In5Al2As4P3 [R3m] was studied in DFT-HSE06, where its lattice constant a equals 4.167 Å, its lattice constant c equals 71.62 Å, its density equals 4.722 g/cm³, its mean distance to the nearest neighbour equals 2.516 Å, its shortest distance from P to its first shell of neighbours equals 2.362 Å and its longest distance from P to its first shell of neighbours equals 2.569 Å.

CaLaNi [I4mm] was studied in DFT-r2SCAN, where its lattice constant a equals 3.524 Å, its lattice constant c equals 13.43 Å, its density equals 4.733 g/cm³ and its mean distance to the nearest neighbour equals 2.967 Å.

Within DFT-r2SCAN, CdSiN2 [I-42d] (-2.25% biaxial strain in the (001) plane) is found to have a lattice constant a of 4.704 Å, a lattice constant c of 8.414 Å, a density of 6.013 g/cm³, a mean distance to the nearest neighbour of 1.870 Å, a shortest distance from N to its first shell of neighbours of 1.741 Å and a longest distance from N to its first shell of neighbours of 1.741 Å.

KAlSbH [R3m] (-1% biaxial strain in the (0001) plane) was studied in DFT-r2SCAN, where its lattice constant a equals 4.316 Å, its lattice constant c equals 19.14 Å, its density equals 3.047 g/cm³, its mean distance to the nearest neighbour equals 2.181 Å, its shortest distance from K to its first shell of neighbours equals 2.749 Å and its longest distance from K to its first shell of neighbours equals 2.749 Å.

ZrTi2ZnIn2 [I4/mmm] was studied in DFT-r2SCAN, where its lattice constant a equals 4.242 Å, its lattice constant c equals 24.98 Å, its density equals 7.123 g/cm³ and its mean distance to the nearest neighbour equals 2.909 Å.

ScGa2 [Cmcm] was studied in DFT-PBEsol, where its lattice constant a equals 4.203 Å, its lattice constant b equals 13.77 Å, its lattice constant c equals 3.700 Å, its density equals 5.721 g/cm³ and its mean distance to the nearest neighbour equals 2.764 Å.

InAl4Sb5 [I-4m2] (-1.6% biaxial strain in the (001) plane) was studied in DFT-r2SCAN, where its lattice constant a equals 4.350 Å, its lattice constant c equals 31.72 Å, its density equals 4.601 g/cm³, its mean distance to the nearest neighbour equals 2.678 Å, its shortest distance from Sb to its first shell of neighbours equals 2.660 Å and its longest distance from Sb to its first shell of neighbours equals 2.791 Å.

MnRh2Al3 [P4/mmm] (+3% biaxial strain in the (110) plane) was studied in DFT-r2SCAN, where its lattice constant a equals 2.941 Å, its lattice constant c equals 9.654 Å, its density equals 6.803 g/cm³, its mean distance to the nearest neighbour equals 2.572 Å, its shortest distance from Mn to its first shell of neighbours equals 2.659 Å and its longest distance from Mn to its first shell of neighbours equals 2.736 Å.

Within DFT-r2SCAN, YInGe2O7 [C2] (-2% biaxial strain in the (001) plane) is found to have a lattice constant a of 6.741 Å, a lattice constant b of 8.752 Å, a lattice constant c of 4.998 Å, a density of 5.283 g/cm³, a mean distance to the nearest neighbour of 1.821 Å and a shortest distance from O to its first shell of neighbours of 1.739 Å.

InAu2AsS4 [P1] was studied in DFT-PBEsol (remark: doubtful), where its lattice constant a equals 5.715 Å.

Within DFT-r2SCAN, Rb2SCl6 [Fm-3m] is found to have a lattice constant a of 9.951 Å, a density of 2.802 g/cm³, a mean distance to the nearest neighbour of 2.598 Å, a shortest distance from Rb to its first shell of neighbours of 3.522 Å and a longest distance from Rb to its first shell of neighbours of 3.522 Å.

Experimentally, TiPtGe (F-43m) has a = 5.935 Å (powder, diffraction). half-Heusler TiPtGe [F-43m] was studied in DFT-r2SCAN, where its lattice constant a equals 5.950 Å, its density equals 9.953 g/cm³, its mean distance to the nearest neighbour equals 2.576 Å, its shortest distance from Pt to its first shell of neighbours equals 2.576 Å and its longest distance from Pt to its first shell of neighbours equals 2.576 Å.